Computed values

Calculations on Ca3Mn3Sn2Ge (P-62m, #189) with r2SCAN (remark: the magnetic order is undecided) yield a largest atomic moment of 4.29 μB, a magnetisation of 0.00 T, a size of the spin polarisation at Fermi level of 0.0 % and a lead of parallel spins over the best other order of -134.6 meV per magnetic atom.
With r2SCAN, we obtain for K2Tl4(CO3)3 (Cm, #8) an energy of formation of -1.4 eV/atom.
With r2SCAN, we obtain for Na2LiCuTe2 (P-4m2, #115) a volume of 23 Å³/atom.
Calculations on C14 ZrAl2 with the RPA on formation and cohesion (on PBEsol's orbitals) (remark: from hcp Zr) yield a formation energy by the RPA of -0.56 eV per atom. Experiment gives ZrAl2 (P63/mmc) a formation enthalpy of -147 kJ/mol (give or take 0.024, at 298 K, from a review of thermodynamic studies).
With r2SCAN, we obtain for L21 Ni2VGa an energy of formation of -0.3 eV/atom.
With r2SCANh, we obtain for PrCuSe2 (P21/c, #14) a volume of 23 Å³/atom. When PrCuSe2 (P21/c) is measured, the volume is 22.32 Å³/atom (diffraction).
With r2SCAN+D4, we obtain for NH4PBr4 (P-1, #2) a density of 3.10 g/cm³ and an energy above competing phases of 24 meV/atom.
With r2SCAN+U, we obtain for Fe2PdO4 (I41/amd, #141) a largest atomic moment of 3.96 μB, a magnetisation of 1.16 T, a size of the spin polarisation at Fermi level of 100 % and a lead of parallel spins over the best other order of 27 meV per magnetic atom.
With DD-r2SCANH with spin-orbit coupling, we obtain for LiLaTiO4 (Ama2) a computed band gap of 7.0 eV.
Calculations on MgCoGa5 (P4/mmm, #123) with r2SCAN yield a density of 6.42 g/cm³, an energy above competing phases of 67 meV/atom, a cohesive energy of 3.05 eV/atom and a states at Fermi level of 0.38 per eV per atom.
With r2SCAN, we obtain for MnBe2 (Fd-3m, #227) (non-spin-polarized) a shear modulus of 175 GPa and a Young's modulus of 406 GPa.
Calculations on cubic Mg2Sn with r2SCAN yield a computed band gap of 0.2 eV. In the lab, it shows a band gap of 0.21 eV (antifluorite, 298 K).
Calculations on LiBiPoI2 (R3m, #160) with optB86b-vdW yield a computed excess of a free layer's least direct gap over its band gap of 0.10 eV, a depth of a free layer's highest filled level below the vacuum's of 6.04 eV, a step in the vacuum level across a free layer of 1.63 eV, a computed excess of a free layer's band gap over the crystal's of 0.18 eV and a net moment of a free layer of 0 μB per nm².
With HSE06, we obtain for K3SbSe4 (R3c, #161) a computed least direct gap of 2.40 eV.
Calculations on Ca2CdSnS4 (I4/mmm, #139) with vdW-DF-cx yield a net moment of 0.0 μB/atom.
Calculations on Cs2LiAsO4 (Cmc21, #36) with r2SCAN yield a net moment of 0.0 μB/atom.
Calculations on MnNi2Be2 (P4/mmm) (pair: Mn Ni) with a learned potential, in random cells that it relaxed and DFT didn't yield an ordering energy by a learned potential, in cells that it relaxed and DFT didn't of 31 meV per atom.
Calculations on CeAu4Bi (F-43m, #216) with r2SCAN yield a density of 14.36 g/cm³, an energy above competing phases of 46 meV/atom, a cohesive energy of 3.78 eV/atom and a states at Fermi level of 0.18 per eV per atom.
With r2SCAN+rVV10, we obtain for Cd2P2Se6 (R-3, #148) a volume of 25 Å³/atom.
With r2SCAN+rVV10, we obtain for PaOBrF2 (C2/m, #12) a volume of 21 Å³/atom.
Calculations on TcO3 (P6/mmm, #191) with r2SCAN (remark: the magnetic order is undecided) yield a net moment of 0.1 μB/atom.
With PBE, we obtain for KNa5O3 (C2/m, #12) an energy of formation of -1.1 eV/atom.
With r2SCAN, we obtain for ZrNbNi (Pnma) an energy of formation of -0.2 eV/atom.
With r2SCAN+U+rVV10, we obtain for MnCl2 (P42/mnm, #136) a density of 3.11 g/cm³. Experiment gives MnCl2 (hexagonal, R-3m) a density of 2.98 g/cm³ (298 K).
With HSE06, we obtain for Li2Be(CO3)2 (P1) a volume of 10 Å³/atom.
Calculations on cubic K2SnBr6 (Fm-3m) with HSEsol yield an energy of formation of -1.3 eV/atom. In experiments on K2SnBr6 (phase not stated), the formation enthalpy is -1218 kJ/mol (298 K).
With HSE06, we obtain for KNaS2O7 (C2, #5) a computed band gap of 7.2 eV.
Calculations on DyRhTe (F-43m, #216) with r2SCAN yield a density of 9.56 g/cm³ and an energy above competing phases of -54 meV/atom.
Calculations on Ti2MoTc (Fm-3m, #225) with r2SCAN yield a computed band gap of 0.0 eV.
Calculations on Cr3CAs (Cmcm, #63) (non-spin-polarized) with r2SCAN yield a density of 7.30 g/cm³, a cohesive energy of 4.10 eV/atom and a states at Fermi level of 1.06 per eV per atom.
With PBE0, we obtain for BeAl2O4 (Fd-3m) a net moment of 0.0 μB/atom.
Calculations on La2NiBeI (P-6m2) with r2SCAN+rVV10 yield a largest atomic moment of 0.08 μB, a magnetisation of 0.01 T, a size of the spin polarisation at Fermi level of 6 % and a lead of parallel spins over the best other order of 7 meV per magnetic atom.